{"compound": "YNbO4", "space_group": "P21/c", "method": "DFT (r2SCAN)", "remark": "without LO-TO splitting", "highest zone-center phonon frequency [cm-1]": 818, "lab value": "YNbO4 (M fergusonite (monoclinic), C2/c): highest zone-centre phonon = 815 cm⁻¹ (powder, Raman-active modes only, Raman spectroscopy)"}
{"compound": "NiAs-type BaO", "space_group": "P6_3/mmc, #194", "system": "started as P63/mmc", "method": "HISS+SOC", "theoretical band gap [eV]": 4.43, "lab value": "BaO (Fm-3m): band gap = 4.2 eV (single crystal)"}
{"compound": "CdNSe2S", "space_group": "P-1, #2", "method": "rVV10", "density of states within about 0.4 eV of the Fermi level [states/eV per atom]": 0.210, "shear modulus (Hill average) [GPa]": 14.33, "Young's modulus (Hill average) [GPa]": 38.50, "highest zone-centre vibration of the computed cell [cm⁻¹]": 719.3, "energy of mixing from CdNSe3 and CdNS3 in the R-3 structure [meV/atom]": -6.832, "Poisson's ratio (Hill average)": 0.343}
{"compound": "Si5C2Ge3", "space_group": "R3m, #160", "system": "at 6 GPa", "method": "DFT (LDA)", "volume [Å³/atom]": 15.1}
{"compound": "Ti2Au4Ni2B", "space_group": "I4/mmm, #139", "method": "hybrid DFT (HSE06)", "density of states within about 0.2 eV of the Fermi level [states/eV per atom]": 0.450, "spin polarisation near the Fermi level [%]": 5.40, "largest spin moment on one atom [μB]": 1.410}
{"compound": "HfCoNiSi2", "space_group": "I-4m2, #119", "method": "rVV10", "volume [Å³/atom]": 13.7}
{"compound": "tI16-B2CO", "method": "DFT (LDA)", "formation energy [eV/atom]": -1.06}
{"compound": "K2NaSbO4", "space_group": "I-4", "method": "DFT (PBEsol)", "mean electron effective mass [m_e]": 0.48}
{"compound": "CaAgCuSi2", "space_group": "I-4m2, #119", "system": "at 1.5 GPa", "method": "hybrid DFT (HSE06)", "remark": "without LO-TO splitting", "highest zone-center phonon frequency [cm-1]": 453}
{"compound": "La3PAs2", "space_group": "Immm", "method": "hybrid DFT (HSE06)", "remark": "doubtful: the gap is so narrow that the bands may be crossed or inverted", "theoretical smallest direct gap [eV]": 0.475}
{"compound": "Ti2FeH2", "space_group": "I4/mmm, #139", "method": "r2SCAN+SOC", "density of states within about 0.2 eV of the Fermi level [states/eV per atom]": 0.238}
{"compound": "CaMgAu2Ga", "space_group": "I-4m2", "method": "hybrid DFT (HSE06)", "remark": "doubtful: it includes the strain energy of another functional's geometry", "formation energy [eV/atom]": -0.59}
{"compound": "RuB2", "space_group": "Pmmn, #59", "method": "DFT (r2SCAN)", "remark": "without LO-TO splitting", "highest zone-center phonon frequency [cm-1]": 833}
{"compound": "Mn2CrSn", "space_group": "F-43m, #216", "method": "DFT (r2SCAN)", "net magnetic moment [μB/atom]": 2.86}
{"compound": "ScAl3N4", "space_group": "P3m1, #156", "system": "+1% biaxial strain in the (0001) plane, other dimensions held", "method": "DD-RSH-CAM", "theoretical smallest direct gap [eV]": 5.075}
{"compound": "Cd3Mg3S4Se2", "space_group": "P3m1, #156", "method": "DFT (PBEsol)", "lowest optical phonon at the zone centre (negative if imaginary) [cm⁻¹]": 26.48, "mean electronic relative permittivity": 5.308, "long-wavelength refractive index (mean over directions)": 2.304}
{"compound": "K2CuGaF6", "space_group": "C2/m, #12", "method": "DFT (r2SCAN)", "density [g/cm³]": 3.003, "mean distance to the nearest neighbour [Å]": 1.979, "lattice constant a [Å]": 7.107, "lattice constant b [Å]": 9.931, "lattice constant c [Å]": 6.029, "β of the conventional cell [°]": 122.2}
{"compound": "WCo", "space_group": "P4/mmm", "method": "DFT (r2SCAN)", "density [g/cm³]": 15.69, "mean distance to the nearest neighbour [Å]": 2.621, "lattice constant a [Å]": 2.646, "lattice constant c [Å]": 3.671, "mean distance from the Co site to its 12 nearest neighbours [Å]": 2.629}
{"compound": "SrZrPb2O7", "space_group": "C2, #5", "method": "DFT (r2SCAN)", "volume [Å³/atom]": 14.0}
{"compound": "Rb2SrOsO6", "space_group": "Fm-3m, #225", "method": "r2SCAN+D3(BJ)", "lowest optical phonon at the zone centre (negative if imaginary) [cm⁻¹]": 88.74, "mean electronic relative permittivity": 3.936, "long-wavelength refractive index (mean over directions)": 1.984, "birefringence (extraordinary less ordinary index)": 0.000}
{"compound": "Al7NAs6", "space_group": "R3m, #160", "method": "DFT (r2SCAN)", "density [g/cm³]": 3.687, "mean distance to the nearest neighbour [Å]": 2.332, "lattice constant a [Å]": 3.902, "lattice constant c [Å]": 66.86, "mean distance from the Al site to its first shell of neighbours [Å]": 2.388}
{"compound": "D022 TaNi3", "method": "DFT (r2SCAN)", "lattice constant a [Å]": 3.599, "lattice constant c [Å]": 7.414, "density [g/cm³]": 12.35, "mean distance to the nearest neighbour [Å]": 2.545, "shortest distance from Ta to its first shell of neighbours [Å]": 2.545, "longest distance from Ta to its first shell of neighbours [Å]": 2.583, "lab value": "a = 3.627, c = 7.455 Å (diffraction)"}
{"compound": "AgCu2Br4", "space_group": "I-4, #82", "method": "DFT (r2SCAN)", "theoretical band gap [eV]": 0.00}
{"compound": "Cd4SeO3", "space_group": "Cm", "method": "DFT (r2SCAN)", "formation energy [eV/atom]": -1.00}
{"compound": "In3GaAl2N6", "space_group": "P3m1, #156", "method": "AM05", "volume [Å³/atom]": 13.1}
{"compound": "HfTaGa", "space_group": "Fmmm, #69", "method": "DFT (LDA)", "density of states within about 0.2 eV of the Fermi level [states/eV per atom]": 0.435}
{"compound": "skippenite (Bi2Se2Te)", "system": "-1.5% biaxial strain in the (0001) plane", "method": "DD-r2SCANH", "theoretical band gap [eV]": 1.30, "lab value": "unstrained Bi2Se2Te (alloy, R-3m): band gap = 0.25 eV (ARPES at 10-80 K)"}
{"compound": "AgCuAl2O4", "space_group": "P-6m2", "system": "-0.5% biaxial strain in the (0001) plane", "method": "PET-OMAD-S (machine-learned potential)", "volume [Å³/atom]": 10.4}
{"compound": "AgY2ScC", "space_group": "P4/mmm, #123", "method": "DFT (PBEsol)", "lowest optical phonon at the zone centre (negative if imaginary) [cm⁻¹]": 65.47}
{"compound": "Hf3S4Se2", "space_group": "P31m, #157", "method": "r2SCAN+rVV10", "remark": "doubtful: it includes the strain energy of another functional's geometry", "formation energy [eV/atom]": -1.77}
{"compound": "Hg2ZnSe2Te", "space_group": "I-4m2", "method": "GAM", "volume [Å³/atom]": 32.0}
{"compound": "HfS3", "space_group": "P2_1/m, #11", "method": "HSE06+D3", "theoretical band gap [eV]": 1.93, "lab value": "band gap = 2.45 eV (monoclinic P2_1/m, single crystal, UV-VIS absorption)"}